Computed values

formula; space group; case; theory; volume [Å³/atom]; expt.
ordered LiHgP0.5Sb0.5; #160; -; LDA; 20.8; -
SiO2 (silicon dioxide); #5; [100] axis strained uniaxially by +1.5%; CHGNet 0.3.0 (machine-learned potential); 17.5; unstrained SiO2 (P3221): volume = 12.56 Å³/atom (diffraction)
Cu4MnMgSi2S8; #6; -; r²SCAN; 18.5; -
MgPd2Cu; Fm-3m; -; MACE-MPA-0 (machine-learned potential); 14.7; -